Simulation summary

With GGA-PBE, we obtain for LuGa2AlSe6 (R3) a formation enthalpy of -0.80 eV/atom.

Calculations on InGaP2 (R-3m) with GGA-PBE yield a density of electronic states g(E) within roughly 0.2 eV on either side of the Fermi level of 0.553 states/eV per atom and an average electron speed at the Fermi level of 6.855 10⁵ m/s.

With GGA-PBE, we obtain for CoNi2Zr4P8 (P-4m2) a total magnetic moment per atom of 0.07 μ_B/atom.

With r²SCAN, we obtain for InAl2Sb2As (P3m1) a formation enthalpy of -0.30 eV/atom.

With rev-vdW-DF2, we obtain for TiTa2NbC4 (R3m) (remark: doubtful: it includes the strain energy of another functional's geometry) a formation enthalpy of -0.81 eV/atom.

Calculations on Mo2N (R-3m) (-2.25% biaxial strain in the (0001) plane) with PW91 yield a density of electronic states g(E) within roughly 0.2 eV on either side of the Fermi level of 0.564 states/eV per atom and an average electron speed at the Fermi level of 4.069 10⁵ m/s.

Calculations on HfZrTiSiO8 (P2) (+2% (100) biaxial strain) with MACE-MPA-0+D3(BJ) (machine-learned potential) yield a mean atomic volume of 12.3 A^3/atom.

With GGA-PBE, we obtain for a two-dimensional structure of ZrSnSe4 (in the TiSnSe4 lattice) a work function Φ of 5.70 eV.

With MACE-MPA-0 (machine-learned potential), we obtain for PbY2ZrO6 (R32) a formation enthalpy of -2.89 eV/atom.

Calculations on Pr8CoGa3 (P63mc) with GGA-PBE yield a mean atomic volume of 28.5 A^3/atom.

Calculations on L12 Fe3Pt (Pm-3m) (at 3 GPa) with GGA-PBE yield a total magnetic moment per atom of 2.09 μ_B/atom. When Fe3Pt (Cu3Au type, Pm-3m) at ambient pressure is measured, the saturation moment per atom is 2.24 μB (0 K, ordered state).

Calculations on a two-dimensional structure of TaSnS2Se2 (in-plane εxx = εyy = +1.6%) with revPBE yield a density of electronic states g(E) within roughly 0.2 eV on either side of the Fermi level of 0.378 states/eV per atom.

Calculations on calcite-type iron carbonate (ε_[1-100] = +3%, uniaxial) with PET-OMat-S (machine-learned potential) yield a mean atomic volume of 10.3 A^3/atom. Measurements on unstrained FeCO3 (R-3c) find a volume of 9.75 Å³/atom (diffraction).

Calculations on cubic magnesium germanide with GGA-PBEsol yield a mean atomic volume of 21.4 A^3/atom.

Calculations on In4PAs3 (I-42m) with GGA-PBE yield a mean atomic volume of 28.8 A^3/atom.

Calculations on Sn5Si7 (Cm) with GGA-PBE (remark: doubtful: the gap is so narrow that the bands may be inverted) yield a me* of 0.23 m_0.